Computed values

orthorhombic Pd2SO in Fmmm, No. 69 by r2SCAN => isotropic aggregate VP 4.878 km s⁻¹, polycrystalline transverse sound velocity 1.877 km s⁻¹, θD from elastic constants 254.4 K
ThSi2-type YSi2 in I41/amd, No. 141 by WC => V/N 18.9 Å^3/atom; vs lab value: YSi2 (P6/mmm): volume = 17.71 Å³/atom (diffraction)